Formula  Space group  System  Theory  Remark  Result  measured
molybdenum telluride (MoTe₂)  -  two-dimensional structure  GGA-PBE  -  electron affinity 3.82 eV  -
GeSi3C4  P3m1  +1.5% biaxial strain in the (0001) plane  GFN1-xTB (tight binding)  -  V/N 11.8 Å³ per atom  -
W2S3Se  P2/m  -  r2SCAN+D3(BJ)  -  V/N 18.6 Å³ per atom  -
monoclinic intermetallic K₄AgAuBi₂  #12  +0.5% biaxial strain in the (100) plane  GGA-PBE  -  V/N 36.8 Å³ per atom  -
rhombohedral cobalt gold oxide (Co₃Au₃O₈)  #155  -  AM05  -  net magnetization 0.34 μB per atom  -
monoclinic ordered Pt₂Ge₀.₂₅Si₀.₇₅  #10  +1% biaxial strain in the (001) plane, other dimensions held  GGA-PBEsol  -  mean nearest-neighbour distance 2.467 Å; minimum first-shell distance around Si 2.444 Å; longest Si–neighbour distance in the first coordination sphere 2.503 Å  -
RbO3Cl  R3m  -  LDA  -  calculated band-gap energy 4.88 eV  -
alpha-LiAlO₂  -  -  GGA-PBEsol  -  calculated lowest direct band-gap energy E_dir 6.500 eV  -
tetragonal indium gallium phosphide (In₂GaP₃)  #119  -  MACE-MPA-0 (machine-learned potential)  -  V/N 24.7 Å³ per atom  -
monoclinic ordered Hg₀.₂₅Zn₀.₇₅Se₀.₂₅S₀.₂₅Te₀.₅  #8  -  PBE0  -  calculated lowest direct band-gap energy E_dir 1.816 eV  -
Fe2PtNi  Pmmm  +1% biaxial strain in the (001) plane  GGA-PBEsol  -  lattice parameter a 2.641 Å; b-axis length 3.648 Å; c-axis lattice parameter 5.120 Å; calculated density 12.30 g/cm3; mean nearest-neighbour distance 2.483 Å; minimum first-shell distance around Pt 2.560 Å  -
monoclinic intermetallic PdAu₄Cu₃Sn₄  #12  -  LDA  -  minimum optical phonon frequency ω_min at the Γ point (imaginary modes negative) 17.92 cm^-1  -
2H-WSe2  P63/mmc  -0.5% biaxial strain in the (0001) plane  GFN1-xTB (tight binding)  -  V/N 18.7 Å³ per atom  unstrained WSe2 (P63/mmc): volume = 20.26 Å³/atom (diffraction)
cubic intermetallic PtAg₃  #221  +2.25% biaxial strain in the (001) plane  EAM (force field)  -  minimum optical phonon frequency ω_min at the Γ point (imaginary modes negative) 87.71 cm^-1  -
monoclinic ordered SnS₁.₂₅Se₀.₂₅Te₀.₅  #8  +3% biaxial strain in the (010) plane  r²SCAN  doubtful: the average over energy may be far from the value at the Fermi level itself, and can even change the other way  electronic density of states near the Fermi level (within about 0.4 eV) 0.148 states/eV per atom  -
orthorhombic Pb₃S₂Se  #71  +1.5% uniaxial strain along [100]  GGA-PBEsol  -  V/N 26.7 Å³ per atom  -